Within rVV10, Sn2PtS6 [C2/m] is found to have a volume of 22.1 A^3/atom. NaCuS [F-43m] was studied in HSEsol, where its calculated band gap equals 1.47 eV. Within DFT-PBEsol, monoclinic BeCu2BrCl3 [Cm, monoclinic] is found to have a volume of 20.3 A^3/atom. monoclinic Cu2ZnSiSTe3 [Cm, monoclinic] was studied in optB88-vdW, where its volume equals 25.0 A^3/atom. zinc-blende ZnS [F-43m] (+0.5% biaxial strain in the (111) plane) was studied in DFT-PBEsol, where its volume equals 19.3 A^3/atom. When unstrained ZnS (F-43m) is measured, the volume is 19.78 Å³/atom (diffraction). hexagonal Mn3Sn was studied in SCAN, where its electronic density of states near the Fermi level (within about 0.2 eV) equals 0.833 states/eV per atom, its spin polarization near EF equals -54.18 % and its largest atomic spin magnetic moment equals 3.719 μB. Experiment gives Mn3Sn (P63/mmc) an ordered moment of 3 μB (hexagonal, AB-stacked breathing kagome, for Mn, neutron diffraction). tetragonal intermetallic Ta2W2Al [I4/mmm, tetragonal] was studied in DFT-HSE06, where its volume equals 16.6 A^3/atom. Within DFT-PBEsol, hexagonal intermetallic AgCuAl2 [P63mc, hexagonal] is found to have a lowest zone-center optical phonon frequency (negative if imaginary) of 24.60 cm-1. Within DFT (LDA), trigonal intermetallic Li3LaBi2 [P-3m1, trigonal] is found to have a lowest zone-center optical phonon frequency (negative if imaginary) of 65.46 cm-1. Within DFT-PBEsol, orthorhombic ordered CGe0.5Si3.5 [Imm2, orthorhombic] is found to have an electronic density of states near the Fermi level (within about 0.2 eV) of 0.088 states/eV per atom, a G_Hill of 70.37 GPa, a VRH Young's modulus of 175.8 GPa, a Poisson's ratio (Hill) of 0.249, a Vickers hardness (empirical model) of 10.63 GPa and a longitudinal wave speed cL in a polycrystal of 8.313 km/s. CuBiTe [Pmn21] was studied in DFT-HSE06 (remark: doubtful), where its electronic density of states near the Fermi level (within about 0.2 eV) equals 0.283 states/eV per atom. tetragonal lanthanum ruthenium indium boride LaRu2In2B [P4/mmm, tetragonal] was studied in DFT-PBEsol, where its volume equals 18.3 A^3/atom.